Computed values

1. LiCaCl3 (Cmc21): HSE06+D3 lattice constant a 4.757 Å, lattice constant b 14.86 Å, lattice constant c 6.360 Å, density 2.266 g/cm³, mean distance to the nearest neighbour 2.457 Å, shortest distance from Cl to its first shell of neighbours 2.347 Å
2. Sc2Si4O11 (P-1, no. 2), -0.8% strain applied along the [100] axis: r2SCAN+D3(BJ) lattice constant a 5.246 Å, lattice constant b 5.297 Å, lattice constant c 9.840 Å, density 2.596 g/cm³, mean distance to the nearest neighbour 1.663 Å, shortest distance from Sc to its first shell of neighbours 1.816 Å
3. rhombohedral graphite (carbon) (R-3m, no. 166), +2.4% strain applied along the [1-100] axis: rev-vdW-DF2 lattice constant a 2.508 Å, lattice constant c 9.988 Å, density 2.231 g/cm³, mean distance to the nearest neighbour 1.430 Å, shortest distance from C to its first shell of neighbours 1.430 Å, longest distance from C to its first shell of neighbours 1.453 Å [expt.: unstrained C (phase not stated): density = 2.25 g/cm³; unstrained C (rhombohedral graphite, R-3m): a = 2.46, c = 10.061 Å (hexagonal axes, X-ray diffraction)]
4. V2Pt3S4Se6 (P3m1, no. 156), (0001) in-plane biaxial strain of -1.5%: r2SCAN+D3(BJ) lattice constant a 3.529 Å, lattice constant c 27.76 Å, density 7.149 g/cm³, mean distance to the nearest neighbour 2.446 Å, shortest distance from Pt to its first shell of neighbours 2.392 Å, longest distance from Pt to its first shell of neighbours 2.484 Å
5. AlIn2Sb3 (Imm2), -1% uniaxial strain along [100]: DFT (r2SCAN) lattice constant a 5.918 Å, lattice constant b 35.36 Å, lattice constant c 6.091 Å, density 6.482 g/cm³, mean distance to the nearest neighbour 2.916 Å, shortest distance from Al to its first shell of neighbours 2.809 Å
6. Ba6Bi3N2 (I4/mmm, no. 139), -2% strain applied along the [110] axis: DFT (r2SCAN) lattice constant a 5.330 Å, lattice constant c 28.95 Å, density 5.974 g/cm³, mean distance to the nearest neighbour 2.914 Å, shortest distance from Bi to its first shell of neighbours 3.644 Å, longest distance from Bi to its first shell of neighbours 4.288 Å
7. AgAlSe2 (P-4m2), -3% biaxial strain in the (001) plane: hybrid DFT (HSE06) lattice constant a 3.827 Å, lattice constant c 6.566 Å, density 5.054 g/cm³, mean distance to the nearest neighbour 2.459 Å, shortest distance from Al to its first shell of neighbours 2.392 Å, longest distance from Al to its first shell of neighbours 2.392 Å [expt.: unstrained AgAlSe2 (chalcopyrite, I-42d): density = 5.07 g/cm³ (X-ray)]
8. Zr3W2 (I4/mmm, no. 139): DFT (r2SCAN) lattice constant a 3.385 Å, lattice constant c 17.27 Å, density 10.76 g/cm³, mean distance to the nearest neighbour 2.853 Å, shortest distance from W to its first shell of neighbours 2.827 Å, longest distance from W to its first shell of neighbours 2.954 Å
9. ScNiAl2 (Cmcm, no. 63), +3.6% strain applied along the [100] axis: DFT (r2SCAN) lattice constant a 4.130 Å, lattice constant b 9.452 Å, lattice constant c 6.548 Å, density 4.096 g/cm³, mean distance to the nearest neighbour 2.449 Å, shortest distance from Ni to its first shell of neighbours 2.404 Å
10. B4N3P (Amm2, no. 38): DFT (r2SCAN) lattice constant a 2.730 Å, lattice constant b 5.525 Å, lattice constant c 7.795 Å, density 3.283 g/cm³, mean distance to the nearest neighbour 1.634 Å
11. ordered CuCo2Sn0.75Si0.25 (R-3m, no. 166), P = 4 GPa: DFT (PBEsol) lattice constant a 4.050 Å, lattice constant c 39.84 Å, density 9.771 g/cm³, mean distance to the nearest neighbour 2.409 Å, shortest distance from Sn to its first shell of neighbours 2.491 Å, longest distance from Sn to its first shell of neighbours 2.878 Å
12. C16H6F4N2O2 (P21/c, no. 14), P = 4 GPa: r2SCAN+D3(BJ) lattice constant a 12.60 Å, lattice constant b 4.387 Å, lattice constant c 10.55 Å, density 2.137 g/cm³, mean distance to the nearest neighbour 1.219 Å, shortest distance from C to its first shell of neighbours 1.077 Å [expt.: C16H6F4N2O2 (P21/c): a = 12.708, b = 4.634, c = 11.596 Å (single crystal, 100 K, synchrotron single-crystal X-ray diffraction, on the paper's own axes)]